First-principles data

Formula, Space group, Case, Theory, Remark, Result, experiment
PbSO3, P21/m, "(010) surface, 10.6 Å film", DFT-r2SCAN, -, ionization potential (IP) 6.31 eV, -
2H-SnS2, P-3m1, "sheet, 2 layers", PBE+D3(BJ), -, cleavage energy 0.33 J m-2, -
Ta3MoW2N6, P3, -, DFT-PBEsol, -, cell volume per atom 11.0 Å³/atom, -
Mg6As3Bi, "R-3m, #166", -, DFT-PBEsol, -, theoretical band gap Eg 0.00 eV, -
pyrite-type tin dioxide(001), "Pa-3, #205", 7.7 Å film, RPBE, doubtful: it includes the strain energy of another functional's geometry, E_surf 1.19 J m-2, -
W7Mo, "C2/m, #12", "neutral interstitial H atom, 32-atom cell, Mo-rich", PET-OMAD-S (machine-learned potential), -, ΔEf 0.72 eV, -
TaSnS2Se2, "Pm, #6", "P at the S position (next to 2 Sn and 1 Ta), 1 in 8", PBE+D3(BJ), -, lattice constant a 5.819 Å; cell length b 3.574 Å; c lattice constant 6.610 Å; mean distance between the dopant and its 3 nearest neighbours 2.565 Å; atomic volume change ΔΩ/Ω0 -0.403 %, -
GaSe (gallium selenide), "P-6m2, #187", "two-dimensional crystal, 3 layers", r2SCAN+D3(BJ), -, "theoretical direct gap Eg,dir 1.744 eV", "bulk GaSe (2H epsilon layered hexagonal, P-6m2): smallest direct gap = 2.02 eV (300 K, optical absorption)"
YRu3B2, "P6/mmm, #191", "neutral missing Y atom, 36-atom cell, from the pure elements", DFT-PBEsol, -, ΔEf 4.46 eV, -
CdS (cadmium sulfide), "P63/mmc, #194", "(10-10) surface, 9.9 Å film", revPBE, doubtful: it includes the strain energy of another functional's geometry, E_surf 0.28 J m-2, -
PtGeSe(100), "Pca21, #29", 6.0 Å film, DFT-PBEsol, -, EA 4.67 eV, -
bismuthinite (bismuth sulfide), -, "two-dimensional crystal, 1 layer", DFT (LDA), -, theoretical band gap Eg 1.31 eV, bulk Bi2S3 (Pnma): band gap = 1.3 eV (298 K)
GeSi3O8, P2/m, "neutral O vacancy (site 4 of 4), 48-atom cell, from the pure elements", DFT (LDA), doubtful: it includes the strain energy of another functional's geometry, ΔEf 7.15 eV, -
In2GaAs3, P3m1, "Si substituting for As (site 2 of 6), 1 in 18", DFT-PBEsol, -, lattice constant a 4.178 Å; c lattice constant 20.87 Å; mean distance between the dopant and its 4 nearest neighbours 2.538 Å; atomic volume change ΔΩ/Ω0 -0.377 %, -
CsCl-type AlRh, -, "Pt at the Rh position, 25% Pt", DFT-r2SCAN, -, density of electronic states g(E) within roughly 0.4 eV on either side of the Fermi level 0.422 states/eV per atom, -
In3GaTe2Se2(100), "C2, #5", 4.1 Å film, DFT (LDA), "doubtful: the cells may differ in a second way, such as a distortion that only some of them made, so their differences needn't come from the stated change", ionization potential (IP) 5.34 eV, -
Si4Ge3Sn, P3m1, "neutral Si-on-Sn antisite, 32-atom cell, from the pure elements", DFT-r2SCAN, doubtful: it includes the strain energy of another functional's geometry, ΔEf -0.52 eV, -
Ni2Ag3, -, "(100) film, about 8 Å thick, with Cu for the outermost Ag", DFT-PBEsol, -, largest on-site spin moment 0.220 μB, -
ScInAl2N4, "P3m1, #156", -, r2SCAN0, -, theoretical widest band gap in the vicinity of the Fermi level 3.882 eV; theoretical highest occupied to lowest unoccupied eigenvalue gap 3.882 eV, -
alpha-quartz silica, "P3221, #154", -, PW91, -, theoretical band gap Eg 5.92 eV, "band gap = 9.0 eV (quartz, approximate)"
HfVTe4, "P2/m, #10", "two-dimensional crystal, 2 layers", PBE+D3(BJ), -, cleavage energy 0.61 J m-2, -
K4ZnP2(11-20), "R-3m, #166", 5.7 Å film, DFT (LDA), doubtful: it includes the strain energy of another functional's geometry, E_surf 0.28 J m-2, -
Zr2InC MAX phase(10-10), -, 11.5 Å film, DFT-r2SCAN, -, work function Φ 3.47 eV, -
Ge (germanium), "Ia-3, #206", "(110) surface, 7.4 Å film, hydrogen-capped", DFT-r2SCAN, -, EA 3.77 eV, -